First-principles data

At the HSE06, corrected for spin-orbit coupling level, silver(I) tungstate [Pnn2] shows a heat of formation of -1.3 eV atom⁻¹. In the lab, Ag2WO4 (phase not stated) shows a formation enthalpy of -221.2 kcal/mol (298 K). At the hybrid DFT (HSE06) level, half-Heusler DyNiSb shows a heat of formation of -1.1 eV atom⁻¹. According to vdW-DF-cx, Sb5O7I [P2_1/c] has a heat of formation of -1.2 eV atom⁻¹. At the LAK level, wurtzite-stannite Cu2CdSiS4 shows a heat of formation of -0.7 eV atom⁻¹. According to r2SCANh, LaIr3 [R-3m] has a heat of formation of -0.6 eV atom⁻¹. At the BEEF-vdW level, La3CuO2S3 [Pnma] shows a heat of formation of -2.5 eV atom⁻¹. According to BLYP, corundum-type Mg4Ta2O9 [P-3c1] has a heat of formation of -3.0 eV atom⁻¹. At the PBE+D3 level, UB2 [P6/mmm] shows a heat of formation of -0.6 eV atom⁻¹. As measured, it has a formation enthalpy of -164 kJ/mol (hexagonal). At the LAK level, TbB2 [P6/mmm] shows a heat of formation of -0.5 eV atom⁻¹. At the hybrid DFT (HSE06) level, defect chalcopyrite zinc thiogallate shows a heat of formation of -0.9 eV atom⁻¹. At the OFR2 level, eta-AuSn4 [Ccce] shows a heat of formation of 0.0 eV atom⁻¹. Experiment gives AuSn4 (Aea2) a formation enthalpy of -39.5 kJ/mol (by solution calorimetry). According to DFT (PBE), francisite (BiCu3O2(SeO3)2Cl) has a heat of formation of -0.8 eV atom⁻¹.